[PBE] PbSi2Ge3 (No. 22): density of states within about 0.4 eV of the Fermi level = 0.130 states/eV per atom
[PBEsol] HfZrGe2O8 (I-4m2), Al substituting for Ge (site 1 of 2), 1 in 6: lattice constant a = 6.668 Å, lattice constant c = 6.264 Å, mean distance from the doped site to its 4 nearest neighbours = 1.749 Å, change in volume per atom = -0.097 %
[PBE] AgCuS (010) surface (No. 63), 3.4 Å film: calculated band gap = 1.19 eV; vs lab value: bulk AgCuS (room-temperature orthorhombic (beta), Cmc21): band gap = 1.25 eV (powder, 300 K, diffuse reflectance)
[LDA] SnGe4C (No. 156), antimony substitutional on tin, 1 in 4: substitution energy = 0.24 eV
[r2SCAN+D3(BJ)] Ga3PAs2 (11-20) surface (No. 156), 9.9 Å film (remark: doubtful: it includes the strain energy of another functional's geometry): surface energy = 0.92 J/m2
[HSE06] HgGeSe2 (100) surface (No. 31), 9.8 Å film: electron affinity = 4.94 eV
[r2SCAN] LaNi2As2 (No. 139): energy of formation = -0.92 eV/atom
[optB88-vdW] WMoSi4 (010) surface (No. 65), 15.7 Å film: work function = 4.52 eV